Computed values

| Formula | Symmetry | Functional | Remark | V/N [Å³/atom] | measured |
|---|---|---|---|---|---|
| Mn4Al3Si | P4/mmm | PET-OMat-S (machine-learned potential) | - | 12.3 | - |
| Hf6Mo2WPd3 | Cmmm, #65 | PBEsol | doubtful: it relaxed to a cell whose proportions differ from the given one's by over 8% | 17.7 | - |
| HfRh | Pmma, #51 | r2SCAN | - | 17.2 | HfRh (Pm-3m): volume = 16.80 Å³/atom (diffraction) |
| ordered NbW0.5Mo0.5 | C2/m, #12 | r²SCAN+SOC | - | 16.7 | - |